DFT results

r2SCAN run on monoclinic Y₂Sc₆AlGaN₁₀ in C2 finished: ΔHf = -1.78 eV per atom
HSE06 run on rhombohedral Pd₃Ge₄ in R-3m (remark: doubtful: it includes the strain energy of another functional's geometry) finished: ΔHf = -0.35 eV per atom
PBEsol+D3(BJ) run on hexagonal UPdSn in P6₃/mmc (remark: doubtful: it includes the strain energy of another functional's geometry) finished: ΔHf = -0.36 eV per atom
GAM run on MgTiIrGa in F-43m (remark: doubtful: it includes the strain energy of another functional's geometry) finished: ΔHf = -0.49 eV per atom
r2SCAN run on orthorhombic Sc₂ZrO in Cmmm finished: ΔHf = -1.60 eV per atom
HSE06 run on Y6Ag4AlGa in C2/m finished: ΔHf = -0.44 eV per atom
MACE-MPA-0 (machine-learned potential) run on monoclinic Cu₄GaFe₃S₈ in C2 (remark: not the ground state) finished: ΔHf = -0.36 eV per atom
r2SCAN+D3(BJ) run on monoclinic Al₂Ga₄SeS₅ in Cm finished: ΔHf = -0.86 eV per atom
PBEsol run on orthorhombic In₂GaSb₃ in Imm2 finished: ΔHf = -0.08 eV per atom
MACE-MPA-0 (machine-learned potential) run on LaRhGeO in P4/nmm finished: ΔHf = -2.02 eV per atom
MACE-MPA-0 (machine-learned potential) run on Cr2Pt6B in Fm-3m finished: ΔHf = -0.22 eV per atom
rev-vdW-DF2 run on monoclinic SrCa₅S₆ in C2/m (remark: doubtful: it includes the strain energy of another functional's geometry) finished: ΔHf = -2.32 eV per atom
PET-OMAD-S (machine-learned potential) run on Sr2Y2Au2Se3S3 in Pm finished: ΔHf = -1.52 eV per atom
PBEsol run on tetragonal Rb₂TeBr₄I₂ in I4/m finished: ΔHf = -1.13 eV per atom
r2SCAN+SOC run on LuScCF2 in C2/m (remark: doubtful: it includes the strain energy of another functional's geometry) finished: ΔHf = -2.71 eV per atom
PBEsol run on CaAlSiO4F in C2/c finished: ΔHf = -3.22 eV per atom; vs observed: formation enthalpy -2733 kJ/mol (298.15 K, thermodynamic retrieval using the calorimetric entropy)